DFT results

## Cd2SeTe [R3m]
Stillinger-Weber (force field) results
elastic stiffness c44: 22.52 GPa
isotropic Poisson ratio (VRH): 0.281
aggregate compressional wave velocity V_P: 3.701 km s⁻¹
transverse elastic wave velocity in the polycrystal: 2.042 km s⁻¹
Debye temperature from elastic wave velocities: 216.3 K

## Rh
DFT-LDA results
elastic stiffness c44: 219.9 GPa
lab value: C44 = 184.1 GPa (single crystal, 300 K)

## BiSb3Se4Te2 [R3m]
PET-OMAD-S+D3(BJ) (machine-learned potential) results
elastic stiffness c44: 36.89 GPa
isotropic Poisson ratio (VRH): 0.312

## Sr₃Mn₂O₅Br₂ [I4/mmm, tetragonal]
MACE-MPA-0 (machine-learned potential) results
remark: doubtful: it relaxed to a cell whose proportions differ from the given one's by over 8%
elastic stiffness c44: 4.88 GPa
isotropic Poisson ratio (VRH): 0.259

## Hg₃Zn₃SSe₅ [P3m1, trigonal]
Stillinger-Weber (force field) results
elastic stiffness c44: 21.03 GPa
isotropic Poisson ratio (VRH): 0.329
aggregate compressional wave velocity V_P: 3.749 km s⁻¹
transverse elastic wave velocity in the polycrystal: 1.893 km s⁻¹
Debye temperature from elastic wave velocities: 216.7 K

## Ba₂SbNbO₆ [P4/mmm, tetragonal]
MACE-MPA-0 (machine-learned potential) results
elastic stiffness c44: 43.99 GPa

## GaBP₂ [P4̄m2, tetragonal]
PET-MAD-S 1.6 (machine-learned potential) results
elastic stiffness c44: 103.8 GPa

## Mg₂GeSiO₆ [R3, rhombohedral]
rigid-ion Morse (force field) results
elastic stiffness c44: 63.82 GPa

## bcc K
GGA-PBE results
elastic stiffness c44: 4.13 GPa
isotropic Poisson ratio (VRH): 0.320
lab value: C44 = 1.88 GPa (cubic, single crystal, 295 K), Poisson's ratio = 0.35 (bcc, 298 K, annealed)

## TiN
r2SCAN meta-GGA results
elastic stiffness c44: 180.5 GPa
isotropic Poisson ratio (VRH): 0.222
aggregate compressional wave velocity V_P: 10.23 km s⁻¹
transverse elastic wave velocity in the polycrystal: 6.117 km s⁻¹
Debye temperature from elastic wave velocities: 952.4 K
lab value: C44 = 170 GPa (cubic), Poisson's ratio = 0.222 (ceramic, hot isostatically pressed at 180 MPa, about 99.3% dense, vibrating discs), longitudinal speed of sound = 9.4 km/s (Brillouin scattering), transverse speed of sound = 5.72 km/s (Brillouin scattering), Debye temperature = 636 K (B1, calorimetric, computed per mole of metal atoms, not per mole of all atoms, low-temperature specific heat)

## AuScO2 [R-3m]
PET-OMAD-S (machine-learned potential) results
elastic stiffness c44: 14.42 GPa
isotropic Poisson ratio (VRH): 0.381

## MoB2 [P63/mmc]
SevenNet-0 (machine-learned potential) results
elastic stiffness c44: 96.51 GPa
isotropic Poisson ratio (VRH): 0.330
aggregate compressional wave velocity V_P: 8.152 km s⁻¹
transverse elastic wave velocity in the polycrystal: 4.107 km s⁻¹
Debye temperature from elastic wave velocities: 653.2 K
lab value: MoB2 (phase not stated): Debye temperature = 534 K (calorimetric, low temperature, acoustic modes only convention, low-temperature heat capacity)

## Ag₂CuSn [I4̄m2, tetragonal]
MACE-MPA-0 (machine-learned potential) results
elastic stiffness c44: 19.91 GPa
isotropic Poisson ratio (VRH): 0.413
aggregate compressional wave velocity V_P: 3.138 km s⁻¹
transverse elastic wave velocity in the polycrystal: 1.207 km s⁻¹
Debye temperature from elastic wave velocities: 156.0 K

## ZnSiO₃ ilmenite
PET-MAD-S 1.6 (machine-learned potential) results
elastic stiffness c44: 35.90 GPa

## α-cristobalite SiO2 [P41212]
rigid-ion Morse (force field) results
elastic stiffness c44: 69.62 GPa
lab value: C44 = 67.2 GPa (Brillouin scattering)

## CdAl₂GeO₆ [R3, rhombohedral]
SevenNet-l3i5 (machine-learned potential) results
elastic stiffness c44: 74.15 GPa
isotropic Poisson ratio (VRH): 0.298
aggregate compressional wave velocity V_P: 7.412 km s⁻¹
transverse elastic wave velocity in the polycrystal: 3.977 km s⁻¹
Debye temperature from elastic wave velocities: 613.3 K

## Ti₃GeS₄O [P6̄m2, hexagonal]
CHGNet 0.3.0 (machine-learned potential) results
elastic stiffness c44: 22.36 GPa
isotropic Poisson ratio (VRH): 0.367
aggregate compressional wave velocity V_P: 5.286 km s⁻¹
transverse elastic wave velocity in the polycrystal: 2.420 km s⁻¹
Debye temperature from elastic wave velocities: 312.9 K

## anti-Ruddlesden-Popper Sr₄Sb₂O [I4/mmm, tetragonal]
MACE-MPA-0 (machine-learned potential) results
elastic stiffness c44: 22.06 GPa
isotropic Poisson ratio (VRH): 0.234
aggregate compressional wave velocity V_P: 4.049 km s⁻¹
transverse elastic wave velocity in the polycrystal: 2.386 km s⁻¹
Debye temperature from elastic wave velocities: 250.7 K

## Ta2Nb2WGe5 [R-3m]
PET-OMat-S (machine-learned potential) results
elastic stiffness c44: 93.53 GPa
isotropic Poisson ratio (VRH): 0.395
aggregate compressional wave velocity V_P: 4.322 km s⁻¹
transverse elastic wave velocity in the polycrystal: 1.804 km s⁻¹
Debye temperature from elastic wave velocities: 231.3 K

## CoNiCu2 [P4mm]
EAM (force field) results
elastic stiffness c44: 92.90 GPa
isotropic Poisson ratio (VRH): 0.298
aggregate compressional wave velocity V_P: 5.004 km s⁻¹
transverse elastic wave velocity in the polycrystal: 2.685 km s⁻¹
Debye temperature from elastic wave velocities: 396.1 K

## Cu3Au-type AuAg₃
GGA-PBE results
elastic stiffness c44: 41.15 GPa
isotropic Poisson ratio (VRH): 0.374
aggregate compressional wave velocity V_P: 3.396 km s⁻¹
transverse elastic wave velocity in the polycrystal: 1.523 km s⁻¹
Debye temperature from elastic wave velocities: 195.9 K

## CsCl-type CdAg, on the lattice of MgAg
r²SCAN+rVV10 results
elastic stiffness c44: 68.40 GPa
isotropic Poisson ratio (VRH): 0.395

## KTlCl₂ [P3̄m1, trigonal]
SevenNet-l3i5 (machine-learned potential) results
elastic stiffness c44: 8.29 GPa

## V₃Fe₃Ga₂C₂ [P4̄m2, tetragonal]
MACE-MPA-0 (machine-learned potential) results
elastic stiffness c44: 70.36 GPa

## In₂AsSb [P4̄m2, tetragonal]
r2SCAN meta-GGA results
remark: doubtful
elastic stiffness c44: 29.87 GPa
isotropic Poisson ratio (VRH): 0.319
empirical Vickers hardness estimate: 3.081 GPa
aggregate compressional wave velocity V_P: 3.714 km s⁻¹
transverse elastic wave velocity in the polycrystal: 1.915 km s⁻¹
Debye temperature from elastic wave velocities: 201.5 K

## SnSi₅ [P3m1, trigonal]
GGA-PBEsol results
elastic stiffness c44: 43.69 GPa
isotropic Poisson ratio (VRH): 0.256
empirical Vickers hardness estimate: 6.968 GPa
aggregate compressional wave velocity V_P: 6.593 km s⁻¹
transverse elastic wave velocity in the polycrystal: 3.778 km s⁻¹
Debye temperature from elastic wave velocities: 444.7 K

## In4Te2SeS [P3m1]
PET-OMat-S+D3(BJ) (machine-learned potential) results
elastic stiffness c44: 7.94 GPa
isotropic Poisson ratio (VRH): 0.296

## InAlAsSb [R3m, rhombohedral], on the lattice of InGaAsSb
DFT-LDA results
elastic stiffness c44: 25.70 GPa
isotropic Poisson ratio (VRH): 0.284
aggregate compressional wave velocity V_P: 4.428 km s⁻¹
transverse elastic wave velocity in the polycrystal: 2.434 km s⁻¹
Debye temperature from elastic wave velocities: 266.9 K

## TaWMoN₃ [P3m1, trigonal]
PET-MAD-S 1.6 (machine-learned potential) results
elastic stiffness c44: 56.14 GPa

## Zr₄MgGeC₂ [P6̄m2, hexagonal]
PET-MAD-S 1.6 (machine-learned potential) results
elastic stiffness c44: 43.44 GPa

## Al₂NP [R3m, rhombohedral]
PBE+D3(BJ) results
elastic stiffness c44: 52.36 GPa

## GaAlSb₂ [R3m, rhombohedral]
PET-OMat-S (machine-learned potential) results
elastic stiffness c44: 25.92 GPa
isotropic Poisson ratio (VRH): 0.248
empirical Vickers hardness estimate: 4.383 GPa
aggregate compressional wave velocity V_P: 4.298 km s⁻¹
transverse elastic wave velocity in the polycrystal: 2.489 km s⁻¹
Debye temperature from elastic wave velocities: 264.3 K
lab value: Al0.5Ga0.5Sb (alloy, F-43m): Knoop hardness = 335 kgf/mm² (polycrystal)